intermetallic V2WNb (Fm-3m, no. 225) by PET-OMat-S (machine-learned potential) → bulk modulus 196 GPa
chromium niobium nitride (CrNbN2) (Imma, no. 74) by PET-OMat-S (machine-learned potential) → bulk modulus 262 GPa
Cu2GaBTe4 (I-4, no. 82) by PET-OMAD-S (machine-learned potential) → bulk modulus 64 GPa
MgHgSeTe (R3m, no. 160) by GGA-PBE → bulk modulus 38 GPa
cubic ruthenium diselenide by r²SCAN+D3(BJ)-ATM → bulk modulus 154 GPa
beta-silicon nitride, P63/m starting geometry by GFN1-xTB (tight binding) → bulk modulus 199 GPa; vs measured: bulk modulus = 259 GPa (single crystal, from elastic constants measured by Brillouin scattering)
α-iron by GGA-PBEsol → bulk modulus 223 GPa; vs measured: bulk modulus = 168 GPa (α, 300 K)
titanium niobium nitride (Ti5NbN6) (P-3m1, no. 164) by SevenNet-0 (machine-learned potential) → bulk modulus 280 GPa
Mg5Se4Te (I-4m2, no. 119) by PET-MAD-S 1.6 (machine-learned potential) → bulk modulus 45 GPa
Se (selenium) (P3_121, no. 152) by GGA-PBE (remark: doubtful: it relaxed to a cell whose proportions differ from the given one's by over 8%) → bulk modulus 10 GPa; vs measured: bulk modulus = 7.9 GPa (298 K, isothermal, crystalline)
PtCuAl (P3m1) by MACE-MPA-0 (machine-learned potential) → bulk modulus 148 GPa
Hf2TiC2N (P3m1) by PET-MAD-S 1.6 (machine-learned potential) → bulk modulus 234 GPa
intermetallic CoRu (Cmcm, no. 63) by PET-OMat-S (machine-learned potential) → bulk modulus 228 GPa
CaF2-type PtGa2 by GGA-PBEsol → bulk modulus 132 GPa
GeSSe (P3m1, no. 156) by DFT-LDA → bulk modulus 42 GPa
InSrN (P42/mmc), on the lattice of LiSrN by PET-MAD-S 1.6 (machine-learned potential) → bulk modulus 136 GPa